DFT results

Task: estimate the r²SCAN result for Cs2CoNiCl6 (P-3m1).
Answer: energy of formation -1.61 eV per atom

Task: estimate the RPBE result for a neutral single vacancy (site 2 of 2) in 4H-germanium (P6_3/mmc) (32-atom supercell, referenced to the pure elements) (remark: doubtful: it includes the strain energy of another functional's geometry).
Answer: defect formation energy 1.95 eV

Task: estimate the HSEsol result for MgMoO4 (Cmcm).
Answer: calculated band gap 5.38 eV
In experiments on MgMoO4 (C2/m), the band gap is 4.97 eV (single crystal, optical absorption edge).

Q: What does HSE06@PBE give for the (010) surface of InGaAlAs3 (Cm) (4.2 Å film)?
A: The calculated band gap is 2.46 eV.

Task: estimate the PBE result for a neutral Se-on-S antisite defect in ordered CdS0.5Se0.5 (R-3m) (28 atoms/cell).
Answer: density of states within about 0.4 eV of the Fermi level 0.121 states/eV per atom

Q: What does PBEsol give for the (11-20) ordered Cd0.5Mg0.5S surface (P3m1) (film thickness 8.2 Å)?
A: The ionization potential is 6.37 eV.

Task: estimate the LDA result for a neutral Zn vacancy in ZnZr2 (I4/mmm) (27-atom cell, Zn-rich).
Answer: defect formation energy 1.49 eV

Q: What does HSE06 give for a 2D slab of ordered MoTe1.5Se0.5?
A: The calculated band gap is 0.00 eV.

Q: What does PBEsol give for Si at the As position (site 2 of 2) in CrAsBr (R3m) (6.25% Si-doped)?
A: The net spin moment of the cell is 33 μB and the largest spin moment on one atom is 2.340 μB.

Q: What does PBE give for the (11-20) surface of NiHg2CdPb2 (R-3m) (7.0 Å film)?
A: The work function is 3.60 eV.

Task: estimate the RPBE result for TiAlGa2O6 (R3).
Answer: largest spin moment on one atom 0.849 μB

Task: estimate the PBEsol result for the (110) RbAuO surface (I4/mmm) (film thickness 14.0 Å).
Answer: electron affinity 1.83 eV